DFT results

In experiments on AuSn4 (Aea2), the formation enthalpy is -39.5 kJ/mol (by solution calorimetry). When η-AuSn4 (Ccce) is calculated with DFT-LDA, the formation energy is -0.1 eV/atom.